First-principles data

CsLu7Se11 (space group Cmce); r²SCAN; volume 28.7 Å³ per atom [experiment: volume 28.19 Å³/atom (293 K, diffraction)]
cubic Laves phase ZrV₂; PBE+D3; lattice constant a 7.243 Å [experiment: a = 7.44 Å (hydrogen-free compound)]
K₂EuSiSe₅ (space group P2₁/c, no. 14); DFT-LDA (remark: in its own antiferromagnetic order); net moment 0.00 μB per atom
L12 UAl₃; revPBE+D3; volume 18.5 Å³ per atom [experiment: volume 19.23 Å³/atom (diffraction)]